First-principles data

Within LDA, a (001) film of TaPd2 (about 12 Å thick) is found to have a work function of 5.46 eV.

Within PET-OMAD-S (machine-learned potential), a neutral Sb-on-In antisite (site 3 of 4) in In4Al4As5Sb3 (space group Cm) (32-atom cell, from the pure elements) is found to have a defect formation energy of 1.16 eV.

As measured, bulk Cu2SiS3 (Cc) has a band gap of 2.56 eV (powder). Within HSE, a (100) slab of orthorhombic Cu<sub>2</sub>SiS<sub>3</sub> (space group Imm2) (thickness t = 10.9 Å) is found to have a calculated minimum direct energy gap of 1.751 eV.

Within GGA-PBEsol, wolframite-type GaNbO<sub>4</sub> (remark: without LO-TO splitting) is found to have a highest phonon wavenumber at q = 0 (without LO–TO splitting) of 806 1/cm.

A P-for-Te substitution in orthorhombic RhGeTe (space group Pbca) (sublattice concentration 1/8) was studied in PET-OMAD-S (machine-learned potential), where its energy of substitution equals 0.60 eV.

Measurements on NaBS2 (R-3c) find a = 15.118, c = 7.512 Å (diffraction). Within HSE, NaBS2 (space group R-3c) is found to have an a-axis length of 15.17 Å and a c lattice constant of 7.575 Å.

Within GGA-PBEsol, monoclinic Sr<sub>2</sub>Sn<sub>3</sub>O<sub>8</sub> (space group C2/m) (remark: without LO-TO splitting) is found to have a highest phonon wavenumber at q = 0 (without LO–TO splitting) of 595 1/cm.

rhombohedral Si<sub>2</sub>GeSn (space group R-3m) was studied in r²SCAN, where its electronic density of states near the Fermi level (within about 0.4 eV) equals 0.040 states/eV per atom.

CaTaNO2 (space group I4/mcm) was studied in r²SCAN, where its a-axis length equals 5.459 Å and its c lattice constant equals 8.150 Å.

orthorhombic FrLi<sub>2</sub>As (space group Pmmn) was studied in PET-MAD-S 1.6 (machine-learned potential), where its volume per atom equals 27.6 Å³ per atom.

Within GGA-PBEsol, Cd substituting for Ga (site 2 of 2) in MgZrGa6 (space group P4/mmm) (1 in 24) is found to have an electronic density of states near the Fermi level (within about 0.4 eV) of 0.370 states/eV per atom.

tetragonal CaCuBi (space group P4/nmm) was studied in GGA-PBEsol, where its bulk modulus B<sub>0</sub> equals 50 GPa.

Within PET-OMat-S (machine-learned potential), a (11-20) slab of hexagonal SrAuP (space group P-6m2) (thickness t = 10.6 Å) is found to have a specific surface energy of 0.72 J/m².

tetragonal SrCaMg<sub>8</sub>Ge<sub>6</sub> (space group I4/mmm) was studied in PET-OMAD-S (machine-learned potential), where its volume per atom equals 22.0 Å³ per atom.

Within r²SCAN, a neutral Ta-on-W antisite defect in trigonal Ta<sub>2</sub>WMoC<sub>4</sub> (space group P3m1) (vs. pure elements, 32 atoms/cell) is found to have a defect formation energy of -0.07 eV.

Within GGA-PBEsol, monoclinic K<sub>2</sub>Cr<sub>2</sub>O<sub>7</sub> (space group C2/c) is found to have a calculated largest E<sub>g</sub> near the Fermi energy of 2.697 eV and a calculated energy separation between the highest filled and lowest empty states of 2.697 eV.